Hg2Ag2SiSe3S2 (P2_1, no. 4) by r2SCAN meta-GGA → average volume per atom 25 A^3/atom
tau-AlMn (P4/mmm, no. 123) by r2SCAN meta-GGA → mean E_vac for a set of vacancies 1.84 eV
OsMg2Br6 (R-3, no. 148) by r2SCAN+rVV10 → heat of formation -1.0 eV atom⁻¹
Pt8PTe7 (Cm, no. 8) by r2SCAN meta-GGA → average volume per atom 23 A^3/atom
InHf2 (P6_3/mmc, no. 194) by r2SCAN meta-GGA → average volume per atom 22 A^3/atom
La3NaSiSe3 (I4_132, no. 214) by HSE06 hybrid DFT → calculated smallest direct band-gap energy Eg,dir 0.50 eV, calculated band gap with SOC 0.38 eV
CaLi4O (P3m1, no. 156) by r2SCAN meta-GGA → average volume per atom 20 A^3/atom
B2CS (I-42d, no. 122) by r2SCAN meta-GGA → bulk modulus B 220 GPa
Nb5N8 (Cmm2, no. 35) by r2SCAN meta-GGA → heat of formation -0.9 eV atom⁻¹
VPaO5(010) (Pba2, no. 32) by r2SCAN meta-GGA → surface formation energy 0.7 J/m2
CoNiN(101) (P4/mmm, no. 123) by r2SCAN meta-GGA → surface formation energy 1.5 J/m2
orthorhombic SiSe2 by r2SCAN+rVV10 → average volume per atom 28 A^3/atom; vs expt.: volume = 28.28 Å³/atom (diffraction)